NaScSe2 in R-3m; PET-OMAD-S (machine-learned potential); volume 22.5 Å^3/atom
NaRhSe2 in R3m; mBEEF; conduction-band effective mass 0.31 m0
InCuZr in P6_3mc, no. 186; HSE06 hybrid DFT; average DOS within approximately ±0.2 eV of the Fermi level 0.208 states/eV per atom; isotropic shear modulus μ (Hill approximation) 66.53 GPa; isotropic Young's modulus in the Voigt–Reuss–Hill (VRH) scheme 165.2 GPa; elastic constant C11 196.9 GPa; elastic constant C12 78.03 GPa; elastic constant C13 64.04 GPa
ZnNiV2Ti2 in I-4m2, no. 119; HSE06 hybrid DFT; heat of formation -0.04 eV/atom
ZrSiC2 in P3m1, no. 156; SOGGA11; frequency of the lowest Γ-point optical mode (negative values denote imaginary frequencies) 170.6 cm^-1
Ga2BaO4 in C2, no. 5; DFT (PBEsol); D_calc 5.187 g/cm3; mean nearest-neighbour distance 1.956 Å; a 9.262 Å; b-axis lattice constant 5.321 Å; c-axis lattice parameter 8.860 Å; lattice parameter β (conventional cell) 91.96 degrees
ZrO2 in P42/nmc, +1.5% shear strain between [100] and [001]; DFT (PBEsol) (remark: without LO-TO splitting); maximum zone-center phonon frequency (no LO-TO splitting) 640 cm^-1 [measured: unstrained ZrO2 (tetragonal, P42/nmc): highest zone-centre phonon = 648 cm⁻¹ (powder, Raman spectroscopy)]
BiScBa2O6 in R-3, no. 148, (0001)-plane biaxial strain: -1%; DFT (PBEsol); strain perpendicular to the (0001) plane 0.719 %
Lu4Ba3O9 in R32, no. 155, under +1.8% shear between [11-20] and [1-100]; DSH; theoretical lowest direct band-gap energy E_dir 6.028 eV [measured: unstrained Lu4Ba3O9 (R3): band gap = 5.64 eV (powder, diffuse reflectance)]
Ga9Mo2Ti in Fmmm, no. 69; r2SCAN meta-GGA; volume 15.0 Å^3/atom
InTlK2O4 in P2/m, no. 10; DFT (PBEsol); isotropic shear modulus μ (Hill approximation) 42.45 GPa; isotropic Young's modulus in the Voigt–Reuss–Hill (VRH) scheme 109.8 GPa; polycrystalline Poisson's ratio ν (Hill average) 0.293; polycrystalline longitudinal sound velocity 4.767 km s⁻¹; speed of sound (shear waves, polycrystal) 2.577 km s⁻¹
In4SOTe4 in Imm2; r2SCAN+D3(BJ); heat of formation -0.50 eV/atom
MgHfBi in P4/nmm; r2SCAN meta-GGA; a 4.354 Å; c-axis lattice parameter 7.559 Å; D_calc 9.541 g/cm3; mean nearest-neighbour distance 3.022 Å
ZnSnSb2 in I-42d, +1.5% biaxial strain in the (110) plane, other dimensions held; HSE06 hybrid DFT; theoretical lowest direct band-gap energy E_dir 0.277 eV; elastic strain energy 5.243 meV atom⁻¹; direction-averaged in-plane stress σip (positive for tension) 1.822 GPa [measured: unstrained ZnSnSb2 (I-42d): band gap = 0.4 eV]
PbTiO3 in P21/m; DFT (PBEsol); mean electronic dielectric constant ε∞ 5.460; mean long-wavelength refractive index 2.337 [measured: PbTiO3 (P4mm): electronic permittivity = 6.25, refractive index = 2.668 (ceramic, at 633 nm, 300 K, ellipsometry)]
ordered YIn0.5Al0.5 in Amm2, no. 38; r2SCAN+rVV10 (remark: doubtful); mean magnitude of the group velocity on the Fermi surface 2.952 10⁵ m/s
GaAuNi2 in P4/mmm, no. 123; WC (remark: doubtful: the average over energy may be far from the value at the Fermi level itself, and can even change the other way); average DOS within approximately ±0.2 eV of the Fermi level 0.474 states/eV per atom; mean magnitude of the group velocity on the Fermi surface 2.196 10⁵ m/s
In3Ir2 in P-3m1, no. 164; HSE06 hybrid DFT; average DOS within approximately ±0.2 eV of the Fermi level 0.487 states/eV per atom
Cu2InAlTe2Se2 in P1; HSE06 hybrid DFT; theoretical lowest direct band-gap energy E_dir 1.470 eV
Al4Ga2N5P in P3m1, no. 156; mBEEF; volume 12.0 Å^3/atom
1T-VSe2 in P-3m1, no. 164, under +3% shear between [1-100] and [11-20]; DFT-LDA (remark: doubtful; without LO-TO splitting); maximum zone-center phonon frequency (no LO-TO splitting) 364 cm^-1
AlTi3C in Pm-3m, no. 221, +1.5% strain applied along the [110] axis; WC; average DOS within approximately ±0.2 eV of the Fermi level 0.616 states/eV per atom
AgW5 in Cmmm, no. 65; DFT (PBEsol); heat of formation 0.45 eV/atom
V3ReW2P6 in P-31m; DFT (PBEsol); polycrystalline longitudinal sound velocity 6.853 km s⁻¹; speed of sound (shear waves, polycrystal) 4.098 km s⁻¹; θD^el 568.2 K